L12 Pt3Sn (Pm-3m): theory against experiment

Melting point: calculated: DFT-r2SCAN 1294 K; DFT-PBEsol 1472 K | experiment: 1675 K (polycrystal, differential thermal analysis); 1406 °C, or 1679 K (approximate, congruent, thermal analysis)
Formation energy: calculated: DFT-r2SCAN -0.393 eV/atom; DFT-HSE06 -0.55 eV/atom; BEEF-vdW -0.379 eV/atom; DFT-PBE -0.375 eV/atom; optPBE-vdW -0.348 eV/atom; PET-OMAD-S (machine-learned potential) -0.399 eV/atom; DFT (LDA) -0.39 eV/atom; r²SCAN+rVV10 -0.413 eV/atom; RPA@r²SCAN -0.45 eV/atom; LAK -0.342 eV/atom; optB88-vdW -0.351 eV/atom; DFT-PBEsol -0.403 eV/atom; r²SCAN+SOC -0.347 eV/atom; revPBE -0.365 eV/atom | experiment: -200.8 kJ/mol, or -0.5204 eV/atom (formation enthalpy, 298 K, direct calorimetry)
Volume: calculated: DFT-r2SCAN 16.31 Å³/atom; r²SCAN-L 16.71 Å³/atom; HISS 15.99 Å³/atom; PET-OMat-S (machine-learned potential) 16.72 Å³/atom; DFT-PBE 16.74 Å³/atom; rev-vdW-DF2 16.82 Å³/atom; MS2 15.94 Å³/atom; DFT (LDA) 15.76 Å³/atom; DFT-HSE06 16.17 Å³/atom; revTPSS 16.01 Å³/atom; WC 16.31 Å³/atom; rMS-RPBEl 16.06 Å³/atom; revPBE 16.92 Å³/atom; PW91 16.77 Å³/atom | experiment: 16.00 Å³/atom (diffraction)